Simulation summary

Q: What does PBEsol give for Fe3O4 in Cmcm (remark: not the ground state)?
A: The DOS within ~0.4 eV of EF is 0.932 states/eV per atom, the spin polarization P close to the Fermi level is -51.30 % and the maximum spin magnetic moment on a single atom is 3.284 Bohr magnetons.
In experiments on Fe3O4 (Fd-3m), the ordered moment is 4 μB (powder, for Fe, 298 K, A (tetrahedral) site, room temperature uncertain).

Q: What does GFN1-xTB (tight binding) give for β-Sn?
A: The volume is 22.3 Å³/atom.
Experiment gives Sn (I41/amd) a volume of 27.06 Å³/atom (298 K, diffraction).

Task: estimate the AM05 result for Sr2Cu2O5 in Pbam (-3% uniaxial strain along [001]).
Answer: DOS within ~0.4 eV of EF 0.511 states/eV per atom

Task: estimate the LAK result for AgCu7 in Fm-3m.
Answer: DOS within ~0.2 eV of EF 0.299 states/eV per atom

Q: What does r2SCAN give for Mo3Ti4 in I4/mmm (using the V4Mo3 cell parameters)?
A: The DOS within ~0.2 eV of EF is 1.253 states/eV per atom.

Task: estimate the r2SCAN result for Cd4MnSe4Te in I-4.
Answer: magnetic moment per atom 0.50 μB per atom

Q: What does SCAN+rVV10 give for MoSn3S4Se4 in Pm (remark: doubtful: it includes the strain energy of another functional's geometry)?
A: The formation enthalpy is -0.40 eV atom⁻¹.

Task: estimate the PET-OMat-S (machine-learned potential) result for Fe3Co4Si in I4/mmm.
Answer: K0 180 GPa

Task: estimate the rSCAN result for NaCl-type ScSe (-3% equibiaxial strain in (111)).
Answer: volume 19.9 Å³/atom
Experimentally, unstrained ScSe (Fm-3m) has a volume of 20.09 Å³/atom (diffraction).

Q: What does PET-OMat-S (machine-learned potential) give for AgNiS2 in P63/mmc (+1.5% biaxial strain in the (0001) plane)?
A: The volume is 18.3 Å³/atom.

Q: What does r2SCAN give for Pd8SeTe in C2 (+2% (001) biaxial strain, out-of-plane dimension fixed)?
A: The DOS within ~0.2 eV of EF is 0.647 states/eV per atom, the total energy per atom referenced to zero strain is 10.45 meV/atom and the average in-plane stress (σxx + σyy)/2 (tensile > 0) is 4.817 GPa.

Q: What does HSE12s give for C10H24Cu2N4O8 in P-1 (external pressure of 4 GPa) (remark: not the ground state)?
A: The magnetic moment per atom is 0.04 μB per atom.

Task: estimate the HSE06+D3(BJ) result for ReS8Sn2V in Imm2 (remark: doubtful).
Answer: calculated direct band gap 0.733 eV

Task: estimate the HSE06 result for As2Cs3K2Rb in P3m1 (using the Cs3RbK2Sb2 cell parameters).
Answer: calculated direct band gap 0.435 eV

Task: estimate the PBEsol+DMFT result for AgAu2CoIn2 in R3m.
Answer: highest long-lived on-site d-electron moment in the paramagnetic (PM) phase 1.750 Bohr magnetons and largest instantaneous d-shell magnetic moment 1.905 Bohr magnetons

Task: estimate the HSE06+BSE result for GaO3Y in P4mm (using the BiGaO3 cell parameters).
Answer: refractive index n at 589 nm with electron-hole interaction 2.080

Task: estimate the PET-OMAD-S (machine-learned potential) result for Sr2Ca2Bi2Se in I4/mmm (at 1 GPa).
Answer: volume 33.9 Å³/atom

Q: What does TASK give for SnAsS3 in R-3?
A: The average electron effective mass is 0.78 m_e.

Task: estimate the BLYP+D3 result for K3O4Sb in P-43n (-4.5% equibiaxial strain in (001)).
Answer: calculated VBM–CBM gap 2.89 eV

Q: What does HSE06+D3(BJ) give for C2CuF6O6S2 in P-1?
A: The calculated VBM–CBM gap is 3.85 eV.

Q: What does PBEsol give for FeIr2 in Fmmm (remark: doubtful)?
A: The E_MCA (positive: easy axis, negative: easy plane) is -0.083 meV/atom and the magnetocrystalline anisotropy constant K (K > 0 for an easy axis) is -1.025 MJ/m³.

Q: What does r2SCAN give for C3Fe6N2 in R-3m (remark: doubtful: a missing or small moment may come from starting with too little spin, or none)?
A: The formation enthalpy is 0.42 eV atom⁻¹.

Task: estimate the r2SCAN+rVV10 result for I6MgPb2 in C2/m.
Answer: ⟨d⟩ from the Pb site to its 6 NNs 3.223 Å

Q: What does PET-OMat-S (machine-learned potential) give for Co2Ni2SnU in Imm2 (+3.6% equibiaxial strain in (100))?
A: The total energy per atom referenced to zero strain is 24.62 meV/atom and the average in-plane stress (σxx + σyy)/2 (tensile > 0) is 7.428 GPa.

Task: estimate the r2SCAN-L result for Ge2SiTa2Ti3Zr in Amm2.
Answer: DOS within ~0.2 eV of EF 0.344 states/eV per atom

Task: estimate the HSE06 result for C14H12CoN2O10 in P-1 (external pressure of 4 GPa).
Answer: magnetic moment per atom 0.08 μB per atom

Task: estimate the TM result for Mn3Pb in Pm-3m (remark: not the ground state).
Answer: DOS within ~0.2 eV of EF 0.826 states/eV per atom, Fermi velocity averaged over the Fermi surface 2.018 10⁵ m/s, spin polarization P close to the Fermi level -54.77 % and maximum spin magnetic moment on a single atom 3.092 Bohr magnetons

Q: What does PBEsol give for Al4Ni3Pt9 in Amm2?
A: The volume is 13.7 Å³/atom.

Q: What does HSE06 give for Br6SbTlZn in P312?
A: The calculated VBM–CBM gap is 3.36 eV.

Q: What does LDA give for LaRuCrSi2 in I-4m2?
A: The magnetic moment per atom is 0.38 μB per atom.

Task: estimate the MACE-MPA-0 (machine-learned potential) result for Ga3Al5P7As in R3m (+0.75% biaxial strain in the (0001) plane).
Answer: volume 21.3 Å³/atom

Q: What does LDA give for Co3CuN in Pm-3m (remark: doubtful)?
A: The formation enthalpy is -0.10 eV atom⁻¹.